Calculated properties

With LDA, we obtain for Zr$_{4}$P$_{3}$O [#65] (+1.2% shear strain between [001] and [010]) a computed band gap of 0.0 eV.
With PBEsol, we obtain for BaCrF$_{6}$ [#225] a volume of 21 Å³/atom. As measured, BaCrF6 (R-3m) has a volume of 13.83 Å³/atom (diffraction).
Calculations on Sn$_{2}$HgSeTe$_{2}$ [#139] with GAM yield a volume of 35 Å³/atom.
With HSE06, we obtain for Ru3Mo4 [I4/mmm] (remark: doubtful: the cell is unstable against strain in DFT) a shear modulus (Hill average) of 89.15 GPa, a Young's modulus (Hill average) of 241.8 GPa, an elastic constant C11 of 376.7 GPa, an elastic constant C12 of 292.4 GPa, an elastic constant C13 of 214.2 GPa and an elastic constant C33 of 346.2 GPa.
Calculations on Ag$_{2}$CdSiSe$_{3}$Te [#8] (at 1.5 GPa) with r2SCAN yield a volume of 26 Å³/atom.
Calculations on Ta$_{6}$FeAl$_{2}$ [#189] (on the lattice of Zr6FeAl2) with r2SCAN yield a computed band gap of 0.0 eV.
Calculations on V$_{8}$Mo [#139] with MACE-MPA-0 (machine-learned potential) yield a shear modulus (Hill average) of 29.43 GPa, a Young's modulus (Hill average) of 83.97 GPa, an elastic constant C11 of 290.8 GPa, an elastic constant C12 of 140.2 GPa, an elastic constant C13 of 138.7 GPa and an elastic constant C33 of 293.9 GPa.
Calculations on Zr$_{4}$FeNiSb$_{2}$ [#6] with MS2 (remark: doubtful: it includes the strain energy of another functional's geometry) yield a formation energy of -0.6 eV/atom.
With SevenNet-l3i5 (machine-learned potential), we obtain for KTlInF7 [Imma] (Imm2 order with 0% unlike pairs) a highest zone-centre vibration of the computed cell of 520.5 cm⁻¹ and an energy relative to the Amm2 order of -2.112 meV/atom.
With PET-OMat-S (machine-learned potential), we obtain for ScHf$_{4}$Tl$_{5}$ [#123] a formation energy of 0.0 eV/atom.
Calculations on Y$_{4}$PdAu$_{2}$Zn [#166] (on the lattice of Y4PdCu2Zn) with BEEF-vdW yield a density of states within about 0.2 eV of the Fermi level of 0.629 states/eV per atom.
With LDA, we obtain for Ti$_{5}$Zn$_{3}$ [#65] (remark: doubtful: it includes the strain energy of another functional's geometry) a formation energy of -0.1 eV/atom.
With r2SCAN+rVV10, we obtain for Ni3Tl2Se2 [R-3m] a formation energy of -0.2 eV/atom.
Calculations on CoTiRhSe4 [Cm] with PBEsol yield a computed band gap of 0.0 eV.
With CHGNet 0.3.0 (machine-learned potential), we obtain for Fe5CoRh2 [I4/mmm] (-0.75% biaxial strain in the (001) plane) a volume of 13 Å³/atom.
With AM05, we obtain for Ti2Ni4SnGa [P4/mmm] a volume of 13 Å³/atom.